[LDA] V2AlC MAX phase (P63/mmc), -1% uniaxial strain along [11-20]: density of states within about 0.2 eV of the Fermi level = 0.538 states/eV per atom, energy relative to the unstrained cell = 1.304 meV/atom, uniaxial stress, positive in tension = -3.426 GPa
[PBEsol] ordered TaIn0.5Al0.5 (I-4m2): density of states within about 0.2 eV of the Fermi level = 0.601 states/eV per atom, mean Fermi velocity = 4.156 10⁵ m/s, shear modulus (Hill average) = 52.86 GPa, Young's modulus (Hill average) = 142.7 GPa, elastic constant C11 = 191.9 GPa, elastic constant C12 = 175.2 GPa
[AM05] GaY3Zn2 (P-3m1): density of states within about 0.2 eV of the Fermi level = 0.894 states/eV per atom
[BEEF-vdW] AgLa2Rh2 (P2/m): density of states within about 0.2 eV of the Fermi level = 0.574 states/eV per atom
[TM] TiPt2S3Se3 (P3m1), -4.5% biaxial strain in the (0001) plane, other dimensions held: density of states within about 0.2 eV of the Fermi level = 0.135 states/eV per atom
[MS1] PdPtGe (F-43m): density of states within about 0.2 eV of the Fermi level = 0.479 states/eV per atom, mean Fermi velocity = 5.908 10⁵ m/s
[M11-L] Ag2Zn (I4/mmm), -1.2% (100) biaxial strain: density of states within about 0.2 eV of the Fermi level = 0.292 states/eV per atom, mean Fermi velocity = 11.24 10⁵ m/s
[r2SCAN] CaIn2LaNi4 (P-6m2): density of states within about 0.2 eV of the Fermi level = 0.639 states/eV per atom
[rSCAN] AuSn2 (R-3m), [11-20], [0001] shear strain component = +0.75%: density of states within about 0.2 eV of the Fermi level = 0.480 states/eV per atom, mean Fermi velocity = 9.854 10⁵ m/s
[OFR2] AsCeNi (P63/mmc): density of states within about 0.2 eV of the Fermi level = 1.208 states/eV per atom, spin polarisation near the Fermi level = 71.53 %, largest spin moment on one atom = 0.774 μB
[PBEsol+SOC] CeOSbTa (P4/nmm): density of states within about 0.2 eV of the Fermi level = 1.582 states/eV per atom, largest spin moment on one atom = 0.539 μB, largest orbital moment on one atom, in size = 0.700 μB
[HSE06] AuHSe (P-1): density of states within about 0.2 eV of the Fermi level = 0.033 states/eV per atom
[HSE06] Cu5Pd3 (Cmmm) (remark: doubtful): density of states within about 0.2 eV of the Fermi level = 0.247 states/eV per atom
[r2SCAN+rVV10] AlZn2 (Cmmm): density of states within about 0.2 eV of the Fermi level = 0.280 states/eV per atom
[r2SCAN] BaCaFeO5Sr (Imm2), at 8 GPa (remark: doubtful: the cell isn't fully relaxed): density of states within about 0.2 eV of the Fermi level = 0.344 states/eV per atom, spin polarisation near the Fermi level = 65.00 %, largest spin moment on one atom = 3.283 μB
[HSE12s] N3Y2Zr (P-3m1), at 4 GPa: density of states within about 0.2 eV of the Fermi level = 0.162 states/eV per atom
[r2SCAN] Mo3Pb (Pm-3n), in the Mo3Sn lattice: density of states within about 0.2 eV of the Fermi level = 0.590 states/eV per atom
[TPSS] PSrY2 (R-3m), in the CaY2P lattice: density of states within about 0.2 eV of the Fermi level = 1.021 states/eV per atom, mean Fermi velocity = 2.262 10⁵ m/s
[rMS-RPBEl] Ag5Cu3 (P4/mmm), uniaxial [110] strain of +0.75%: density of states within about 0.2 eV of the Fermi level = 0.277 states/eV per atom
[r2SCAN] GeHfS (P4/nmm): density of states within about 0.2 eV of the Fermi level = 0.156 states/eV per atom, Drude plasma energy (mean over directions) = 2.971 eV, Drude plasma energy (in the basal plane) = 3.559 eV, Drude plasma energy (along c) = 1.076 eV, resistivity times mean free path, ρλ (mean over directions) = 40.83 10⁻¹⁶ Ω m², resistivity times mean free path, ρλ (in the basal plane) = 29.25 10⁻¹⁶ Ω m²
[MS-PBEl] ZrTi4C5 (I4/m), on the lattice of TaTi4C5: density of states within about 0.2 eV of the Fermi level = 0.130 states/eV per atom
[r2SCAN+SOC] AlGeSc (P-62m): density of states within about 0.2 eV of the Fermi level = 0.391 states/eV per atom
[r2SCAN+D3(BJ)-ATM] MgZrRu4 (F-43m), +1% biaxial strain in the (001) plane: density of states within about 0.2 eV of the Fermi level = 1.057 states/eV per atom, energy relative to the unstrained cell = 1.272 meV/atom, mean in-plane stress, positive in tension = 1.318 GPa
[PBEsol] niobium(IV) selenide (NbSe2) (P63/mmc), in the CuSe2 lattice: density of states within about 0.2 eV of the Fermi level = 0.989 states/eV per atom, Drude plasma energy (mean over directions) = 3.866 eV, Drude plasma energy (in the basal plane) = 3.891 eV, Drude plasma energy (along c) = 3.815 eV, resistivity times mean free path, ρλ (mean over directions) = 11.52 10⁻¹⁶ Ω m², resistivity times mean free path, ρλ (in the basal plane) = 11.87 10⁻¹⁶ Ω m² [experiment: NbSe2 (P63/mmc): plasma energy = 2.71 eV (in the basal plane, from the integrated optical conductivity, on a single crystal), plasma energy = 1.21 eV (along c, from the integrated optical conductivity, on a single crystal)]
[r2SCAN] PdNi2Ge4 (R-3m), +4.5% biaxial strain in the (0001) plane, other dimensions held: density of states within about 0.2 eV of the Fermi level = 0.361 states/eV per atom, energy relative to the unstrained cell = 53.50 meV/atom, mean in-plane stress, positive in tension = 11.10 GPa
[r2SCAN] Mg2ScZn6 (P6/mmm), in the Mg2TiZn6 lattice: density of states within about 0.2 eV of the Fermi level = 0.430 states/eV per atom
[rSCAN] Al2MoZn (I4/mmm): density of states within about 0.2 eV of the Fermi level = 0.073 states/eV per atom
[r2SCAN+SOC] AgAlPdZr (F-43m): density of states within about 0.2 eV of the Fermi level = 0.385 states/eV per atom, mean Fermi velocity = 4.940 10⁵ m/s
[PBEsol] AlSr (R-3m): density of states within about 0.2 eV of the Fermi level = 0.638 states/eV per atom, mean Fermi velocity = 3.206 10⁵ m/s, Drude plasma energy (mean over directions) = 2.190 eV, Drude plasma energy (in the basal plane) = 2.318 eV, resistivity times mean free path, ρλ (mean over directions) = 42.30 10⁻¹⁶ Ω m², resistivity times mean free path, ρλ (in the basal plane) = 37.67 10⁻¹⁶ Ω m²
[r2SCAN+rVV10] beta-WB (Cmcm), +2.4% uniaxial strain along [010], other dimensions held: density of states within about 0.2 eV of the Fermi level = 0.396 states/eV per atom, mean Fermi velocity = 6.758 10⁵ m/s
[PBEsol] Ag2Ge2LaSr (P-3m1): density of states within about 0.2 eV of the Fermi level = 0.652 states/eV per atom, shear modulus (Hill average) = 29.69 GPa, Young's modulus (Hill average) = 76.36 GPa, elastic constant C11 = 125.1 GPa, elastic constant C12 = 39.62 GPa, elastic constant C13 = 47.27 GPa
[optB86b-vdW] ordered InP0.25Sb0.75 (R3m), in the Ga4PSb3 lattice: density of states within about 0.2 eV of the Fermi level = 0.038 states/eV per atom